Lu14Si14O47 (Cm) by G0W0 with spin-orbit coupling => computed E$_{g}$ 4.48 eV
Ba2PbTiO6 (Pm) by G0W0 with spin-orbit coupling => computed E$_{g}$ 2.30 eV
MnTi4O10 (I41/a) by HSE06 => computed E$_{g}$ 3.43 eV
AgAu$_{2}$NaO$_{6}$Ti$_{2}$ (Cmcm) by r²SCAN => computed E$_{g}$ 1.18 eV
K8Mg7RuF24 (Pm-3m) by HSE06 => computed E$_{g}$ 4.56 eV
Ca$_{3}$GeSSe$_{3}$ (Pmn2$_{1}$) by G0W0 with spin-orbit coupling => computed E$_{g}$ 1.46 eV
BaO$_{6}$SrTeZn (P4/nmm) by HSE06 => computed E$_{g}$ 2.99 eV
EuO$_{28}$PSi$_{7}$Y$_{7}$ (P1) by r²SCAN => computed E$_{g}$ 0.51 eV
S4O11 (P21) by HSE06 => computed E$_{g}$ 4.76 eV
double perovskite Ba$_{2}$O$_{6}$TaY (Fm$\bar{3}$m) by HSE06 => computed E$_{g}$ 4.98 eV; vs experimental value: band gap 4.6 eV (powder, diffuse reflectance)
In$_{10}$Nb$_{3}$Ta (Amm2) by r²SCAN => computed E$_{g}$ 0.00 eV
TlBO3 (R-3c) by HSE06 => computed E$_{g}$ 2.31 eV
B14O (R3m) by HSE06 => computed E$_{g}$ 2.59 eV
AsCoCr (P$\bar{6}$2m) by r²SCAN => computed E$_{g}$ 0.00 eV
NiSmSn (Pnma) by r²SCAN (remark: 4f levels left out) => computed E$_{g}$ 0.00 eV
KNaBi2Se4 (P2/m) by r2SCAN+rVV10 => computed E$_{g}$ 1.44 eV
TlTaF8 (P-1) by HSE06 => computed E$_{g}$ 4.37 eV
AuRb$_{5}$Se$_{2}$ (I4/mcm) by HSE06 => computed E$_{g}$ 0.90 eV
Ba$_{2}$CaI$_{2}$O$_{2}$ (I4/mmm) by HSEsol => computed E$_{g}$ 4.39 eV
Br$_{3}$SbSr$_{3}$ (Pm$\bar{3}$m) by HSE06 => computed E$_{g}$ 2.29 eV
Al$_{3}$Gd$_{4}$O$_{16}$Ta$_{2}$Tl (P2$_{1}$/c) by r2SCAN+rVV10 => computed E$_{g}$ 3.46 eV
MgGa2N2 (P63/mmc) by r²SCAN => computed E$_{g}$ 2.05 eV
As$_{2}$O$_{10}$Sr$_{5}$ (P2$_{1}$) by HSE06 => computed E$_{g}$ 4.27 eV
GaIn$_{2}$N$_{3}$ (P6$_{1}$) by r²SCAN => computed E$_{g}$ 0.64 eV
Rb2WO4 (C2/m) by GW (G0W0@r2SCAN) => computed E$_{g}$ 7.30 eV
Cu2AuBeZn (I4mm) by r²SCAN => computed E$_{g}$ 0.00 eV
BaP$_{2}$Ti (R$\bar{3}$m) by HSE06 => computed E$_{g}$ 0.00 eV
Aurivillius-phase Bi$_{2}$O$_{9}$W$_{2}$ (Pbcn) by DD-r2SCANH with spin-orbit coupling => computed E$_{g}$ 3.94 eV; vs experimental value: Bi2O9W2 (aurivillius-like): band gap 3.0 eV
MgTi3V2Si2O16 (P-4) by HSE06 => computed E$_{g}$ 4.49 eV
ilmenite NaSbO3 (R-3) by DD-r2SCANH with spin-orbit coupling => computed E$_{g}$ 6.49 eV; vs experimental value: band gap 3.6 eV (ilmenite)
LiSbSe2 (Fd-3m) by DD-r2SCANH with spin-orbit coupling => computed E$_{g}$ 1.58 eV
In6AsP5 (P3m1) by HSE06 with spin-orbit coupling => computed E$_{g}$ 1.06 eV